First-principles data

[HSE06 hybrid DFT] B8 MgTe, +1.5% biaxial strain in the (0001) plane: calculated minimum direct band gap = 2.367 eV, hole eff. mass (directional harmonic avg.) = 0.296 mₑ, E(ε) − E(0) = 3.966 meV per atom, half-trace of the in-plane stress tensor (compression negative) = 1.532 GPa; vs measured: unstrained MgTe (F-43m): band gap = 3.5 eV (quoted in the Experimental column of Table 1)
[WC] FePt₂Pd [Pmmm, No. 47]: density of electronic states g(E) within roughly 0.2 eV on either side of the Fermi level = 0.983 states/eV per atom, mean Fermi velocity ⟨vF⟩ = 3.591 10⁵ m/s, spin polarisation of the electronic states near the Fermi level = 1.85 %, maximum local spin moment = 3.059 μB
[DFT (PBEsol)] Mn₂Ni₃AlS₈ [R3̄m, No. 166]: density of electronic states g(E) within roughly 0.4 eV on either side of the Fermi level = 0.561 states/eV per atom, spin polarisation of the electronic states near the Fermi level = -13.27 %, maximum local spin moment = 2.778 μB
[WC] In4N2PSb [Amm2]: volume per atom = 22.3 Å^3/atom
[r²SCAN+D3(BJ)] C₇H₄Cl₂Se [P2₁/m, No. 11] (remark: doubtful): hole eff. mass (directional harmonic avg.) = 5.460 mₑ
[HISS] Mg₂Zn₅S₇ [R3m, No. 160]: volume per atom = 20.4 Å^3/atom
[r2SCAN meta-GGA] Mg3GaSn4 [Pmmm], +1% biaxial strain in the (001) plane: density of electronic states g(E) within roughly 0.2 eV on either side of the Fermi level = 0.402 states/eV per atom
[r2SCAN meta-GGA] Ni₃As₂Te₂ [C2/m, No. 12]: mean distance between the arsenic site and the 5 closest atoms = 2.460 angstrom
[DFT (PBEsol)] ordered Mg₀.₂₅Zn₀.₂₅Hg₀.₅Te [I4̄2m, No. 121]: hole eff. mass (directional harmonic avg.) = 0.089 mₑ, G_VRH = 15.21 GPa, Young's modulus (Voigt–Reuss–Hill average) = 40.74 GPa, elastic constant C11 = 55.64 GPa, elastic constant C12 = 36.72 GPa
[HSE06 hybrid DFT] Zn₃Pb₅S₈ [Pm, No. 6]: calculated energy band gap = 1.64 eV
[r²SCAN+D3(BJ)] ordered SnTe₀.₂₅S₁.₇₅ [P3m1, No. 156], +3% biaxial strain in the (0001) plane, other dimensions held: minimum optical phonon frequency ω_min at the Γ point (imaginary modes negative) = 68.23 cm^-1
[HSE06 hybrid DFT] ordered AlAs₀.₇₅Sb₀.₂₅ [I2₁2₁2₁, No. 24]: strong-absorption edge at α = 10 × 10⁴ cm⁻¹ = 3.142 eV, reflectance R at λ = 589 nm = 27.40 %, optical constant n at 589 nm = 3.197, imaginary refractive index (589 nm) = 0.012, optical constant n at 193 nm = 1.568, imaginary refractive index (193 nm) = 2.815
[HSE12] FeRh₄ZnPb₂ [P4/mmm, No. 123]: calculated energy band gap = 0.00 eV
[PET-OMAD-S (machine-learned potential)] BAl₆P₆Sb [R3m, No. 160]: minimum optical phonon frequency ω_min at the Γ point (imaginary modes negative) = 41.33 cm^-1
[optB88-vdW] CdZnSnO4 [Pmma], -1% uniaxial strain along [001]: calculated minimum direct band gap = 0.592 eV
[r2SCAN meta-GGA] Mg3AlB8 [P6/mmm]: volume per atom = 9.2 Å^3/atom
[MS-B86bl] Mo4CuGeC2 [P-6m2], on the lattice of Mo4AuGeC2: density of electronic states g(E) within roughly 0.2 eV on either side of the Fermi level = 0.602 states/eV per atom
[HSE06 hybrid DFT] Ba2PtIrSb2 [P-6m2]: calculated energy band gap = 0.00 eV
[HSE06 hybrid DFT] K₃SeO₄F [P4̄3m, No. 215], on the lattice of K3TeO4F: mean nearest-neighbour distance = 2.183 angstrom, mean distance between the selenium site and the 4 closest atoms = 1.649 angstrom
[HSE06 hybrid DFT] LaCu₂BiO₂S₂ [Cmm2, No. 35]: strong-absorption edge at α = 10 × 10⁴ cm⁻¹ = 2.986 eV, reflectance R at λ = 589 nm = 24.12 %, optical constant n at 589 nm = 2.930, imaginary refractive index (589 nm) = 0.000, optical constant n at 193 nm = 2.774, imaginary refractive index (193 nm) = 1.299
[HSE06+D3] beta-As2Te3 [R-3m], +0.75% biaxial strain in the (0001) plane: calculated minimum direct band gap = 0.360 eV, E(ε) − E(0) = 0.897 meV per atom, half-trace of the in-plane stress tensor (compression negative) = 0.703 GPa; vs measured: unstrained As2Te3 (C2/m): band gap = 1.0 eV (298 K)
[HSE06 hybrid DFT] MgTa₂S₄ [Imm2, No. 44], at 12 GPa: distance from magnesium to the furthest atom in its first coordination sphere = 2.499 angstrom, ΔV/V = -9.086 %
[r²SCAN+D3(BJ)] CuSiO3 [Pmma], -0.8% biaxial strain in the (001) plane (remark: not the ground state): calculated energy band gap = 1.31 eV; vs measured: unstrained CuSiO3 (dehydrated dioptase, R-3): band gap = 3.52 eV (powder, 300 K, UV-VIS reflectance)
[HSE06 hybrid DFT] Ag₂Li₂MoO₄ [C2/m, No. 12]: calculated energy band gap = 0.00 eV